Computed values

* rhombohedral AlSbTeZn (11-20) surface in R3m, 6.5 Å slab: PET-OMAD-S (machine-learned potential) E_surf 0.5 J/m2
* Rb2TaCl6 in Fm-3m, (111) surface, 17.2 Å film: LDA (remark: doubtful) WF 3.6 eV
* NbFeCo4 in F-43m, neutral Co-on-Fe antisite, 24-atom cell: PBEsol+DMFT largest screened d-shell local moment in the paramagnetic phase 2.443 Bohr magnetons, max. d-shell μ_inst 2.696 Bohr magnetons
* orthorhombic Ba₂O₃Sr₂ in Cmm2: r2SCAN (remark: doubtful: two programs disagree under PBEsol) mean nearest-neighbor separation 2.469 angstrom, mean separation ⟨d⟩ between barium and its 3 closest neighbors 2.561 angstrom
* Mg4In5Ga in P-1, (100) surface, 10.2 Å film: r2SCAN mean nearest-neighbor separation 3.019 angstrom, distance between the top and bottom atomic planes of the slab 9.113 angstrom, minimum interatomic distance 2.938 angstrom
* trigonal Ag₄AlGa in P321: PBEsol formation enthalpy -0.1 eV/atom
* tetragonal vanadium dioxide (VO₂) in I4/m: r2SCAN average volume per atom 12 Å^3/atom; vs experimental value: VO2 (P21/c): volume 9.79 Å³/atom (diffraction)
* orthorhombic platinum silicide (110) surface in Pnma, 6.1 Å slab: MACE-MPA-0 (machine-learned potential) E_surf 1.4 J/m2
* CrCoGe in P63/mmc, Al substituting for Ge, 1 in 12: r2SCAN+rVV10 average DOS within approximately ±0.4 eV of the Fermi level 0.564 states/eV per atom, spin polarisation in the vicinity of the Fermi level 23.25 %, net μ_spin per cell 39.35 Bohr magnetons, largest local magnetic moment (spin contribution) 2.854 Bohr magnetons
* Co8Fe5RuNi2 in Fmm2: PBEsol average DOS within approximately ±0.4 eV of the Fermi level 1.291 states/eV per atom, spin polarisation in the vicinity of the Fermi level -18.54 %, largest local magnetic moment (spin contribution) 2.643 Bohr magnetons
* orthorhombic Hf₂O₈TiV in Pmmm: HSE06 theoretical energy of the lowest unoccupied state relative to the highest occupied state 2.477 eV, largest local magnetic moment (spin contribution) 0.892 Bohr magnetons
* tetragonal Fe₂MnNi₃ (101) surface in P4/mmm, 4.8 Å slab: PBEsol E_surf 2.8 J/m2
* cubic MoPtTiV (110) surface in F-43m, 8.7 Å slab: WC (remark: doubtful: it includes the strain energy of another functional's geometry) E_surf 2.5 J/m2
* rhombohedral HgMnSe₂ in R-3m: HSE06 average DOS within approximately ±0.2 eV of the Fermi level 0.128 states/eV per atom, spin polarisation in the vicinity of the Fermi level 99.81 %, largest local magnetic moment (spin contribution) 3.734 Bohr magnetons
* LaPd6Te2 in Cm: r2SCAN average DOS within approximately ±0.4 eV of the Fermi level 0.472 states/eV per atom
* UO2F2 in R-3m, sheet, 4 layers: r2SCAN+rVV10+SOC theoretical band-gap energy 2.2 eV
* monoclinic Cu₂Ga₂STe₃ in C2, point defect Ag_Cu, 1 of 8 replaced: r2SCAN substitutional energy 0.2 eV
* rhombohedral Al₂NiSr in R-3m: LDA theoretical band-gap energy 0.0 eV
* tetragonal CuRh in I4₁/amd: rev-vdW-DF2 average DOS within approximately ±0.4 eV of the Fermi level 1.175 states/eV per atom
* Mn3Rh, (111) film, about 8 Å thick, with Ir for the outermost Mn: r2SCAN WF 5.2 eV
* Ca2AlO4 in I4/mmm, Zn substituting for Al, 1 in 5: GAM average DOS within approximately ±0.4 eV of the Fermi level 0.603 states/eV per atom
* trigonal Cl₃Fr₂K in P-3m1: r2SCAN G_VRH 6.70 GPa, Young's modulus (Voigt–Reuss–Hill average) 17.53 GPa, elastic stiffness constant C11 22.52 GPa, elastic stiffness constant C12 8.73 GPa, elastic stiffness constant C13 13.24 GPa, elastic stiffness constant C33 21.62 GPa
* trigonal Pb₅S₅SnTe in P3m1, point defect Bi_Sn, 1 of 4 replaced: rVV10 average DOS within approximately ±0.4 eV of the Fermi level 0.183 states/eV per atom
* orthorhombic NiRh₂ in Pmmn: MACE-MPA-0 (machine-learned potential) (remark: without LO-TO splitting) top zone-centre optical mode 214 1/cm
* orthorhombic SrSnO3 in Pnma, Y substituting for Sr, 1 in 8: HSE06 (remark: doubtful: it includes the strain energy of another functional's geometry) substitutional energy -0.4 eV
* monoclinic AgAs₂ (001) surface in P2₁/c, 11.6 Å slab: r2SCAN+D3(BJ) ionization potential 4.9 eV
* rhombohedral Cu₃O₆Ru in R-3, point defect Rh_Ru (site 1 of 2), 1 of 4 replaced: r2SCAN (remark: doubtful) cell length a 8.701 angstrom, c-axis lattice parameter 9.126 angstrom, average nearest-neighbor distance at the 6-coordinate dopant site 1.979 angstrom, per-atom volume change ΔV/V_0 -0.900 %
* double perovskite barium lutetium tantalate, point defect W_Ta, 1 of 4 replaced: LDA (remark: doubtful) net μ_spin per cell 0.329 Bohr magnetons, largest local magnetic moment (spin contribution) 0.215 Bohr magnetons
* YPt2Ge in Pnma, (110) surface, 7.6 Å film: HISS WF 4.3 eV
* tetragonal Co₃Mn (100) surface in I4/mmm, 3.5 Å slab: HSE06 (remark: doubtful) WF 3.9 eV
* rhombohedral C₂N₂Nb₃Ti in R3m, point defect O_C (next to 3 Nb and 3 Ti), 1 of 8 replaced: LDA average DOS within approximately ±0.4 eV of the Fermi level 0.354 states/eV per atom
* tetragonal Ge₂Y₃ (101) surface in P4/mbm, 3.7 Å slab: PBEsol average DOS within approximately ±0.2 eV of the Fermi level 1.279 states/eV per atom